crystal & space group & functional & volume [A^3/atom] & measured \\
\hline
triclinic C6H9N15O4 & P-1 & r2SCAN+rVV10 & 9.2 & volume = 9.53 Å³/atom (102 K, diffraction) \\